DFT results

GGA-PBE run on rhombohedral sodium bismuth disulfide in R-3m, No. 166 finished: low-frequency dielectric constant = 48.3
DFT-LDA run on trigonal Pt2SSe3 in P3m1, No. 156, point defect Te_Se (site 1 of 3), 1 in 12 finished: density of states within about 0.4 eV of the Fermi energy = 0.267 states/eV per atom
GGA-PBE run on CoNiSi4 in R-3m, Ag substituting for Co, 1 in 4 finished: density of states within about 0.4 eV of the Fermi energy = 0.252 states/eV per atom
DFT-LDA run on rhombohedral B2AsSb in R3m, No. 160, (11-20) surface plane, 7.0 Å film finished: EA = 4.96 eV
GGA-PBEsol run on Cd2HgS2Se in P3m1, (11-20) surface, 8.5 Å film finished: E_vac − E_VBM = 5.81 eV
GGA-PBE run on monoclinic NiCoGeSi in P21/m, No. 11, (010) surface plane, 6.5 Å film finished: density of states within about 0.2 eV of the Fermi energy = 0.728 states/eV per atom
PBE+D3(BJ) run on alpha-tin(II) oxide, point defect V_Sn (q = 0), 32-atom cell finished: density of states within about 0.4 eV of the Fermi energy = 0.121 states/eV per atom
DFT-LDA run on trigonal NbSSe in P-3m1, No. 164, point defect W_Nb, 1 in 8 (remark: doubtful: it includes the strain energy of another functional's geometry) finished: ΔE_sub = 1.05 eV
optB86b-vdW run on W3Ge2Si4 in Fmm2, (100) surface, 4.6 Å film (remark: doubtful: it includes the strain energy of another functional's geometry) finished: surface energy = 2.19 J/m²
PBE+D3(BJ) run on trigonal tungsten sulfide selenide in P3m1, No. 156, point defect Ta_W (next to 6 S), 1 in 12 finished: theoretical largest Eg near the Fermi energy = 0.489 eV, theoretical E_gap (HOMO-LUMO) = 0.000 eV; vs experiment: WSeS (R3m): optical gap = 1.84 eV (film, 1 layer, photoluminescence band centre)
GGA-PBEsol run on trigonal Ga5InAs6 in P3m1, No. 156, point defect Ge_Ga (site 2 of 5), 1 in 20 (remark: doubtful) finished: total magnetic moment per cell = 0.333 μ_B, maximum local spin moment = 0.039 μ_B
DFT-LDA run on tetragonal dizirconium silicide in I4/mcm, No. 140, (101) surface plane, 10.3 Å film (remark: doubtful: it includes the strain energy of another functional's geometry) finished: surface energy = 2.27 J/m²